DFT results

Q: What does DFT (PBEsol) give for the manganese boride Mn3B4 [Immm]?
A: The plasma frequency of the majority-spin carriers is 2.9 eV, the majority-spin electronic density of states N_↑(EF) is 0.46 per eV per atom, the EPC constant λ (majority spin) is 0.88, the spin-resolved λtr for the majority channel is 0.91, the Drude plasma energy ħω_p in the minority-spin channel is 3.1 eV and the N(EF) for minority spin is 0.24 per eV per atom.

Q: What does r²SCAN+SOC give for electrons in HoBi2O4Cl [P4/mmm]?
A: The thermopower at 900 K for a doping level of 1e+18 cm⁻³ is -493 uV/K, the thermopower at 900 K for a doping level of 1e+19 cm⁻³ is -298 uV/K and the thermopower at 900 K for a doping level of 1e+20 cm⁻³ is -126 uV/K.

Q: What does DFT (r2SCAN) give for the lithium calcium ruthenium oxide LiCa3RuO6 [R-3c] (at 300 K)?
A: The median heat-carrier MFP is 18 nm, the median group speed of heat-conducting phonon modes is 3.7 km s⁻¹ and the median relaxation time τ of the heat carriers is 4.3 ps.

Q: What does DFT (r2SCAN) give for Zr2Ni2AlBi [I-42d] (remark: without LO-TO splitting)?
A: The maximum zone-center phonon frequency (no LO-TO splitting) is 325 cm-1.

Task: estimate the r²SCAN+SOC result for p-type carriers in HgGeTe [P3m1] (remark: The undoped crystal's own electrons and holes change the coefficient by 10 μV/K or more up to 10²¹ per cm³ at 300 K, up to 10²¹ at 600 K and up to 10²¹ at 900 K, and the second set's often at heavier doping and lower temperature too. Those values, of which some even have their sign reversed, hang on the overlap, and on giving electrons and holes the same relaxation time. r2SCAN can close a real gap. HSE06 gives these bands no gap).
Answer: thermopower at 300 K for a doping level of 1e+18 cm⁻³ -6 uV/K, thermopower at 300 K for a doping level of 1e+19 cm⁻³ -6 uV/K, thermopower at 300 K for a doping level of 1e+20 cm⁻³ -6 uV/K and thermopower at 300 K for a doping level of 1e+21 cm⁻³ -5 uV/K

Task: estimate the DFT (r2SCAN) result for silver antimonate [C2/m] (at 600 K).
Answer: frequency at 50% cumulative lattice thermal conductivity for 100 nm grains 83 cm-1 and frequency at 90% cumulative lattice thermal conductivity for 100 nm grains 498 cm-1

Q: What does r²SCAN+SOC give for p-type carriers in coloradoite (mercury telluride) (remark: The undoped crystal's own electrons and holes change the coefficient by 10 μV/K or more up to 10¹⁹ per cm³ at 300 K, up to 10¹⁹ at 600 K and up to 10²⁰ at 900 K, and the second set's often at heavier doping and lower temperature too. Those values, of which some even have their sign reversed, hang on the gap, and on giving electrons and holes the same relaxation time. r2SCAN can close a real gap. HSE06 gives these bands no gap)?
A: The thermopower at 300 K for a doping level of 1e+18 cm⁻³ is -20 uV/K, the thermopower at 300 K for a doping level of 1e+19 cm⁻³ is 131 uV/K, the thermopower at 300 K for a doping level of 1e+20 cm⁻³ is 82 uV/K and the thermopower at 300 K for a doping level of 1e+21 cm⁻³ is 26 uV/K.

Task: estimate the DFT (r2SCAN) result for the lithium uranium nitride LiUN2 [I41/amd] (at 600 K).
Answer: phonon thermal conductivity in the a direction inside one 100 nm grain 3.3 W/m-K, lattice thermal conductivity along the b axis within a single 100 nm grain 3.3 W/m-K and c-axis lattice thermal conductivity of a single 100 nm grain 3.2 W/m-K

Task: estimate the r²SCAN+U result for the barium iron oxide Ba2FeO4 [P21/c].
Answer: vibrational free energy at 50 K 49 meV atom⁻¹, vibrational free energy at 100 K 46 meV atom⁻¹, vibrational free energy at 200 K 30 meV atom⁻¹, vibrational free energy at 298 K 5 meV atom⁻¹, vibrational free energy at 600 K -110 meV atom⁻¹ and vibrational free energy at 1000 K -320 meV atom⁻¹

Task: estimate the DFT (r2SCAN) result for BaB4S7 [Pmn21].
Answer: average phonon frequency of the Ba atoms 83 cm-1, average phonon frequency of the B atoms 581 cm-1 and average phonon frequency of the S atoms 303 cm-1

Task: estimate the DFT (r2SCAN) result for Sr4Ti5Si4O22 [C2/m] (at 300 K).
Answer: 3rd-order/2nd-order force ratio in percent for thermal displacements with classical statistics 14, Γ_4ph as a percentage of Γ_total for heat-carrying phonons 9 and off-diagonal contribution to lattice thermal conductivity in percent 20

Task: estimate the HSE06+SOC result for p-type carriers in Mg2Sn2As3P [C2].
Answer: maximum power factor per unit relaxation time (PF/τ) for Seebeck magnitudes ≥ 100 μV/K at 300 K 7.6 ×10¹⁰ W/(m K² s) and maximum power factor per unit relaxation time (PF/τ) for Seebeck magnitudes ≥ 100 μV/K at 600 K 31 ×10¹⁰ W/(m K² s)

Task: estimate the hybrid DFT (HSE06) result for half-Heusler TaFeSb.
Answer: ε∞ 17.7, optical refractive index 4.21, optical birefringence 0.000, reflectance R (hν < Eg) 0.379 and electronic polarizability 10.5 Å³ per formula unit

Task: estimate the DFT (PBEsol) result for kagome FeSn [P6/mmm].
Answer: electrical resistivity along the a axis at 300 K 59 μΩ-cm and c-axis resistivity at 300 K 15 μΩ-cm
Experimentally, it has a resistivity of 175 μΩ cm (single crystal, in the basal plane, 295 K, high end of the abstract's range over current directions) and a resistivity of 75 μΩ cm (single crystal, along c, 295 K, low end of the abstract's range over current directions).

Task: estimate the DFT (r2SCAN) result for the cobalt tin sulfide Co4SnS8 [F-43m].
Answer: vibrational free energy at 50 K 49 meV atom⁻¹, vibrational free energy at 100 K 47 meV atom⁻¹, vibrational free energy at 200 K 36 meV atom⁻¹, vibrational free energy at 298 K 17 meV atom⁻¹, vibrational free energy at 600 K -83 meV atom⁻¹ and vibrational free energy at 1000 K -274 meV atom⁻¹

Q: What does DFT (r2SCAN) give for half-Heusler LuNiBi [F-43m] (at 600 K)?
A: The κL is 6.1 W/m-K, the kL (no isotope scattering) is 6.1 W/m-K, the lattice thermal conductivity including grain-boundary scattering (100 nm grains) is 4.2 W/m-K, the lattice contribution to the thermal diffusivity is 3.2 mm²/s, the CV per unit volume is 1.92 MJ/(m³ K) and the heat-capacity-weighted anharmonic phonon linewidth as a percentage of frequency is 2.0.

Task: estimate the DFT (r2SCAN) result for the titanium zinc nitride Ti3Zn3N [Fd-3m].
Answer: pressure coefficient of the highest-frequency mode 5.7 cm-1/GPa, mode Grüneisen parameter γ of the highest optical phonon 1.56, lowest mode gamma of vibrations at 50 cm-1 or higher 0.75 and B 150 GPa

Task: estimate the r²SCAN+SOC result for electrons in La3BiO7 [Cmcm].
Answer: thermopower at 600 K for a doping level of 1e+18 cm⁻³ -551 uV/K, thermopower at 600 K for a doping level of 1e+19 cm⁻³ -354 uV/K, thermopower at 600 K for a doping level of 1e+20 cm⁻³ -171 uV/K and thermopower at 600 K for a doping level of 1e+21 cm⁻³ -50 uV/K

Q: What does r²SCAN+U give for Ba2NiTe4O10Cl2 [P-1]?
A: The mean on-site interatomic force constant (IFC) for Ba is 91 N/m, the mean on-site interatomic force constant (IFC) for Ni is 179 N/m, the mean on-site interatomic force constant (IFC) for Te is 442 N/m, the mean on-site interatomic force constant (IFC) for Cl is 50 N/m and the mean on-site interatomic force constant (IFC) for O is 201 N/m.

Q: What does r²SCAN+rVV10 give for the copper chromium selenide Cu2CrSe4 [I-42m] (at 300 K)?
A: The frequency at 50% cumulative lattice thermal conductivity for 100 nm grains is 50 cm-1 and the frequency at 90% cumulative lattice thermal conductivity for 100 nm grains is 123 cm-1.

Q: What does HSE06+SOC give for SrCu2SiSe4 [I222]?
A: The a-axis electrical conductivity per relaxation time σ/τ of the undoped material at 600 K is 7e-06 ×10¹⁸ per Ω m s, the a-axis electrical conductivity per relaxation time σ/τ of the undoped material at 900 K is 0.00090 ×10¹⁸ per Ω m s, the intrinsic electrical conductivity in the b direction divided by the relaxation time at 600 K is 8.9e-06 ×10¹⁸ per Ω m s, the intrinsic electrical conductivity in the b direction divided by the relaxation time at 900 K is 0.0011 ×10¹⁸ per Ω m s, the relaxation-time-normalized electrical conductivity of the undoped crystal parallel to the c axis at 600 K is 8.2e-06 ×10¹⁸ per Ω m s and the relaxation-time-normalized electrical conductivity of the undoped crystal parallel to the c axis at 900 K is 0.0010 ×10¹⁸ per Ω m s.

Q: What does HSE06+SOC give for free carriers (electrons) in magnesium zirconium oxide MgZr2O5 [Cmcm]?
A: The thermopower at 900 K for a doping level of 1e+18 cm⁻³ is -727 uV/K, the thermopower at 900 K for a doping level of 1e+19 cm⁻³ is -529 uV/K, the thermopower at 900 K for a doping level of 1e+20 cm⁻³ is -332 uV/K and the thermopower at 900 K for a doping level of 1e+21 cm⁻³ is -147 uV/K.

Q: What does DFT (r2SCAN) give for Na2Tm2B2TeO10 [P21/c]?
A: The average phonon frequency of the Na atoms is 169 cm-1, the average phonon frequency of the Tm atoms is 144 cm-1, the average phonon frequency of the B atoms is 903 cm-1, the average phonon frequency of the Te atoms is 264 cm-1 and the average phonon frequency of the O atoms is 485 cm-1.

Q: What does DFT (r2SCAN) give for SC16 GaAs [Pa-3] (at 600 K)?
A: The frequency at 50% cumulative lattice thermal conductivity for 100 nm grains is 60 cm-1 and the frequency at 90% cumulative lattice thermal conductivity for 100 nm grains is 140 cm-1.